Simulation summary

crystal	symmetry	system	method	calculated lowest direct bandgap [eV]	experiment
ScGeBi₃Se₇	P3m1, No. 156	shear strain of +3.6% between the [0001] and [112̄0] directions	HSEsol	1.047	-
CaFCl	P4/nmm	-	PBEsol0	7.802	-
ScAl5N6	P3m1	-	GW (G₀W₀@PBE)	4.516	-
CaBe2CS	P3m1	+2.4% biaxial strain in the (0001) plane	PBE	2.417	-
HfPtS₄	C2/m, No. 12	-	HSE06@PBE	1.682	-
vacancy-ordered double perovskite cesium platinum iodide	-	+2.4% (001) biaxial strain, out-of-plane dimension fixed	GLLB-SC	1.316	unstrained Cs2PtI6 (Fm-3m): optical gap = 1.3 eV (powder, UV-vis-NIR with integrating sphere)
NaAg₃S₂	Fd3̄m, No. 227	-	r²SCAN	1.621	-
Sn4Ge2HfSiO16	Fmmm	+2.4% shear strain between [001] and [010]	r²SCAN	2.126	-
Na3Cl2Br	I4/mmm	+2% biaxial strain in the (110) plane	PW91	4.519	-
rocksalt aluminum nitride	-	10 GPa	HSE06@PBE	7.565	AlN (F-43m): smallest direct gap = 5.93 eV (film, spectroscopic ellipsometry)
KBe₂BO₃F₂	R32, No. 155	20 GPa	HSE06@PBE	10.93	KBe2BO3F2 (R32) at ambient pressure: optical gap = 8.45 eV (UV absorption edge)
h-scandium nitride	-	initialized in the wurtzite phase	HSEsol	2.213	ScN (rock-salt, Fm-3m): smallest direct gap = 2.1 eV
ZnHfO₃	R3c, No. 161	shear strain of +1.5% between the [112̄0] and [0001] directions	optB88-vdW	3.815	-
Sn5SSe9	P3m1	-	HSE06	1.397	-
Ba₂LaTaO₆	Pmm2, No. 25	-	LDA	3.112	-
CdHgZnTe3	Cm	-	HSE06@PBE	0.999	-
ScPb₂NbO₆	Pmm2, No. 25	under uniaxial strain of +1.6% in the [010] direction	PBEsol	2.368	unstrained ScPb2NbO6 (alloy, Pm-3m): band gap = 3.2 eV (optical absorption edge)
InAlN₂	P3m1, No. 156	under uniaxial strain of +0.5% in the [0001] direction	GW (G₀W₀@PBE)	1.841	Al0.5In0.5N (alloy, wurtzite, P63mc): optical gap = 2.56 eV (film, sputtered on sapphire, degenerate n-type 10^20-10^21 cm-3, Burstein-Moss shifted)
AlB₅N₆	Amm2, No. 38	-	HSE06	4.406	-
InAu7O4	C2/m	+3% biaxial strain in the (100) plane, other dimensions held	TPSS	0.691	-
WMoO₆	P4cc, No. 103	(100) in-plane biaxial strain of -1%	PBE0@PBE	3.082	-
AlInO₃	P6₃/mmc, No. 194	-	HSE06	4.089	-
cubic cesium lead bromide	Pm3̄m, No. 221	-	HSE06	2.493	-
HgNbSeS₂	-	nanosheet	HSE06@PBE	2.328	-